Calculated properties

Calculations on Cd3ZnSe2Te2 (space group R3m) with r2SCAN yield an electron effective mass of 0.09 m₀.
With mBEEF, we obtain for CuCNS (space group P63mc) (-4.5% uniaxial strain along [11-20]) an orientationally averaged effective hole mass (harmonic average) of 0.989 m₀.
With MVS, we obtain for Ag5Se2Cl (space group C2/m) an orientationally averaged effective hole mass (harmonic average) of 0.887 m₀.
Calculations on Rb3CoH6 (space group Fm-3m) with PBEsol yield a lowest zone-center optical phonon frequency (negative if imaginary) of 81.05 cm^-1.
Calculations on CsIO3 (space group R3m) (under biaxial strain of -2.4% in the (0001) plane) with PET-OMat-S (machine-learned potential) (remark: without LO-TO splitting) yield a highest optical phonon frequency at Γ of 737 cm^-1.
With MEAM (force field), we obtain for L12 VPt3 (under an applied pressure of 3 GPa) a V/N of 14.3 A^3/atom. In experiments on VPt3 (Pm-3m) at ambient pressure, the volume is 14.49 Å³/atom (diffraction).
Calculations on Ca2MgPt4Ge3 (space group P-4m2) with PET-OMat-S (machine-learned potential) (remark: without LO-TO splitting) yield a highest optical phonon frequency at Γ of 279 cm^-1.
Calculations on Sb3AsSeS2 (space group Cm) with rev-vdW-DF2 (remark: doubtful: two programs disagree under rev-vdW-DF2) yield a V/N of 27.8 A^3/atom.